DFT results

trigonal HfSnO in P3m1, trigonal by r2SCAN (remark: without LO-TO splitting) => highest optical phonon frequency at Γ 410 1/cm
tetragonal SrCa2LaRu in P4/mmm, tetragonal by PBEsol (remark: without LO-TO splitting) => highest optical phonon frequency at Γ 191 1/cm
monoclinic Cs2BaZn2Se3S in Cm, monoclinic by r2SCAN (remark: without LO-TO splitting) => highest optical phonon frequency at Γ 264 1/cm
rhombohedral ordered CdBeS1.5Se0.5 in R3m, rhombohedral, ε_[1-100] = -1%, uniaxial by PBEsol (remark: without LO-TO splitting) => highest optical phonon frequency at Γ 612 1/cm
tetragonal ZrMo3Ge2 in I4mm, tetragonal by PET-MAD-S 1.6 (machine-learned potential) (remark: doubtful: it relaxed to a cell whose proportions differ from the given one's by over 8%; without LO-TO splitting) => highest optical phonon frequency at Γ 278 1/cm
tetragonal ordered Ge0.5Si2Sn0.5C2 in I-4, tetragonal, ε_[001] = +0.75%, uniaxial by r2SCAN (remark: without LO-TO splitting) => highest optical phonon frequency at Γ 760 1/cm
Cr5Pb in Cmmm, on the lattice of V5Pb by MACE-MPA-0 (machine-learned potential) (remark: without LO-TO splitting) => highest optical phonon frequency at Γ 227 1/cm
rhombohedral Au3VSSe3 in R3m, rhombohedral by r2SCAN (remark: without LO-TO splitting) => highest optical phonon frequency at Γ 370 1/cm
tetragonal Ga2Al in P4/mmm, tetragonal by PBEsol (remark: without LO-TO splitting) => highest optical phonon frequency at Γ 248 1/cm
antimonselite (antimony triselenide), biaxially strained by -3% in the (100) plane by HSE06+D3 (remark: without LO-TO splitting) => highest optical phonon frequency at Γ 243 1/cm [experimental value: unstrained Sb2Se3 (orthorhombic Pbnm, Pnma): highest zone-centre phonon 213.3 cm⁻¹ (single crystal, Raman spectroscopy)]
hexagonal tungsten monohydride in P63/mmc, hexagonal, (0001) in-plane biaxial strain of -4.5%, no out-of-plane cell relaxation by LDA (remark: without LO-TO splitting) => highest optical phonon frequency at Γ 1241 1/cm
rhombohedral fluorine in R-3m, rhombohedral, at p = 2 GPa by r2SCAN+D3(BJ) (remark: without LO-TO splitting) => highest optical phonon frequency at Γ 1034 1/cm
Na2Ga2O2SSe in Pm, +1% biaxial strain in the (001) plane by PBEsol (remark: without LO-TO splitting) => highest optical phonon frequency at Γ 679 1/cm
trigonal Hf2PtS6 in P-3m1, trigonal, ε_[11-20] = -2%, uniaxial by rVV10 (remark: without LO-TO splitting) => highest optical phonon frequency at Γ 327 1/cm
rhombohedral Sr2Al3Sn in R-3m, rhombohedral by PBEsol (remark: without LO-TO splitting) => highest optical phonon frequency at Γ 283 1/cm
orthorhombic CuPtSn8 in C222, orthorhombic by HSE06 (remark: without LO-TO splitting) => highest optical phonon frequency at Γ 156 1/cm
SrZn2AlSi in Imm2 by PET-OMat-S (machine-learned potential) (remark: without LO-TO splitting) => highest optical phonon frequency at Γ 318 1/cm
NaMoTl2F6 in Fm-3m by PBEsol (remark: without LO-TO splitting) => highest optical phonon frequency at Γ 527 1/cm
chalcopyrite copper indium diselenide, ε_[110] = +1.6%, uniaxial by r2SCAN (remark: without LO-TO splitting) => highest optical phonon frequency at Γ 208 1/cm [experimental value: unstrained CuInSe2 (I-42d): highest zone-centre phonon 212 cm⁻¹ (unpolarised far-infrared reflectivity)]
MAX-phase Zr2InN, (0001) in-plane biaxial strain of +1.5%, no out-of-plane cell relaxation by PBEsol (remark: without LO-TO splitting) => highest optical phonon frequency at Γ 505 1/cm
Sn4SSe3 in R-3m, -2.4% uniaxial strain along [1-100] by PET-OMAD-S (machine-learned potential) (remark: without LO-TO splitting) => highest optical phonon frequency at Γ 196 1/cm
tetragonal Li2TlPO4 in I-42m, tetragonal, under uniaxial strain of -1.5% in the [100] direction, other dimensions fixed by PET-MAD-S 1.6 (machine-learned potential) (remark: without LO-TO splitting) => highest optical phonon frequency at Γ 973 1/cm
1T-hafnium diselenide in P-3m1, trigonal, at p = 3 GPa by rev-vdW-DF2 (remark: without LO-TO splitting) => highest optical phonon frequency at Γ 222 1/cm
monoclinic SrPbCdO2ICl in Cm, monoclinic by HSE06 (remark: without LO-TO splitting) => highest optical phonon frequency at Γ 510 1/cm